Compound; Symmetry; Case; Theory; Remark; Formation energy [eV/atom]; measured
SbSI (antimony sulfoiodide); Pnma; -; SevenNet-0+D3(BJ) (machine-learned potential); -; -0.56; SbSI (phase not stated): formation enthalpy -25.4 kcal/mol (vapour pressure measurement)
Ba2Sr2HfZr3O12; P4mm; -; MACE-MPA-0+D3(BJ) (machine-learned potential); -; -3.49; -
TiHfNbC3; P3m1; -; PBEsol; -; -0.86; -
MnS2 (manganese disulfide); P-1; atomically thin sheet, 1-layer-thick film; PBE+D3(BJ); -; -0.61; -
Ni3Al4; C2/m; -; RPBE; doubtful: it includes the strain energy of another functional's geometry; -0.49; -
WReSe4; Cm; -; optB88-vdW; doubtful: it includes the strain energy of another functional's geometry; -0.30; -
M'-yttrium tantalate; -; -; PBEsol; doubtful: it includes the strain energy of another functional's geometry; -3.37; formation enthalpy -2067 kJ/mol (M' monoclinic, powder, 298 K, oxide melt solution calorimetry with literature oxide enthalpies)
ZrTi3Cr2N6; P2/m; -; LDA; doubtful: it includes the strain energy of another functional's geometry; -1.64; -
La2Sc8AlInN12; C2/m; -; r2SCAN; -; -1.70; -
B1 hafnium carbide; -; -; LDA; -; -1.03; formation enthalpy -218.8 kJ/mol, or -1.134 eV/atom (cubic, 298 K)
AuCuO4F2; C2; -; r2SCAN+D3(BJ); doubtful: it includes the strain energy of another functional's geometry; -0.48; -
GeSi2N4; P21/m; -; PET-OMAD-S (machine-learned potential); -; -0.90; -
W2MoN3; P3m1; -; RPBE; doubtful: it includes the strain energy of another functional's geometry; -0.16; -
TaMoN2; P-3m1; -; PBE+rVV10L; doubtful: it includes the strain energy of another functional's geometry; -0.78; -
Hf3As2S3; P-62m; -; PBEsol; -; -1.15; -
CrSBr (chromium sulfide bromide); Pmmn; -; PET-OMat-S (machine-learned potential); doubtful: it includes the strain energy of another functional's geometry; -0.83; -